Calculated properties

Formula & Space group & Case & Theory & Mean atomic volume [Å³/atom] & experimental value \\
\hline
O3 Se1 & P6$_3$22, No. 182 & - & PET-MAD-S 1.6+D3(BJ) (machine-learned potential) & 9.1 & O3 Se1 (P-421c): volume 15.32 Å³/atom (diffraction) \\
Fe1 Sn4 & P4/mcc, No. 124 & +1% biaxial strain in the (001) plane & N12 & 22.1 & - \\
CoCuAs & F-43m & - & MS-B86bl & 13.7 & - \\
As3 Cd2 Cs1 Mg2 & Pmmm, No. 47 & - & GGA-PBEsol & 26.6 & - \\
Al2 Ir3 Mo1 & P4/mmm, No. 123 & - & SG4 & 13.7 & - \\
Y2TiN3 & Cmmm & - & MACE-MPA-0 (machine-learned potential) & 13.2 & - \\
Si1 W2 & P$\bar{3}$1m, No. 162 & -1% biaxial strain in the (0001) plane & r²SCAN & 17.6 & - \\
O2 Se1 & P1, No. 1 & - & MACE-MPA-0+D3(BJ) (machine-learned potential) & 16.2 & O2 Se1 (P42/mbc): volume 14.65 Å³/atom (173 K, diffraction) \\